According to r2SCAN+D3(BJ), Mo substituting for W (6-fold site) in a sheet of WSTe (1 in 12) has a substitution energy of -0.42 eV.
According to r2SCAN meta-GGA, a substitutional titanium impurity at the scandium site (next to 4 Pt and 4 Rh) in Sc<sub>3</sub>Rh<sub>2</sub>Pt (P4/mmm, tetragonal) (3.7% Ti substitution) has a density of states within about 0.4 eV of the Fermi energy of 0.543 states/eV per atom.
At the r2SCAN meta-GGA level, V<sub>3</sub>Rh<sub>2</sub>Pt (P4/mmm, tetragonal) shows a volume per atom of 13.6 Å3/atom.
At the HSE06 hybrid DFT level, the (11-20) CsCrVCl<sub>6</sub> surface (P312, trigonal) (6.2 Å thick film) shows a calculated electronic band gap of 2.36 eV.
When NpP (Fm-3m) is measured, the ordered moment is 1.8 μB (NaCl type, for Np, smaller of two moments in 3+3- structure). At the DFT (PBEsol) level, NpP (Fm-3m) shows a density of states within about 0.4 eV of the Fermi energy of 2.951 states/eV per atom, a spin polarisation near the Fermi level of 84.71 % and a highest spin magnetic moment among all atomic sites of 3.128 μB.
At the r2SCAN+D3(BJ) level, the (010) surface of InAl3As3Sb (Cm) (4.2 Å film) shows a valence band maximum below the vacuum level of 5.64 eV.
Experimentally, PbS (Fm-3m) has a band gap of 0.41 eV (powder, diffuse reflectance). According to B3PW91, galena (PbS) (Fm-3m, cubic) has a calculated widest gap in the density of states around E<sub>F</sub> of 1.248 eV and a calculated HOMO-LUMO energy gap ΔE<sub>HL</sub> of 1.248 eV.
According to r2SCAN meta-GGA, the (110) ZrAg<sub>5</sub> surface (P4/mmm, tetragonal) (6.2 Å thick film) has a workfunction of 4.09 eV.
According to DFT (PBEsol), the (11-20) KNaPH surface (P3m1, trigonal) (12.4 Å thick film) has a calculated electronic band gap of 1.05 eV.
According to r2SCAN meta-GGA, the (110) Sc<sub>3</sub>TiIr<sub>4</sub> surface (P4/mmm, tetragonal) (8.7 Å thick film) has a density of states within about 0.2 eV of the Fermi energy of 0.635 states/eV per atom.
According to SCAN+rVV10, the (110) InAlAsSb surface (Pmn2<sub>1</sub>, orthorhombic) (7.5 Å thick film) has an electron affinity (EA) of 3.83 eV.
At the r2SCAN+D3(BJ) level, a neutral tellurium vacancy in AuInTe<sub>2</sub> (Pbcn, orthorhombic) (32-atom simulation cell, with respect to the elemental phases) shows an E<sub>form</sub> of 1.62 eV.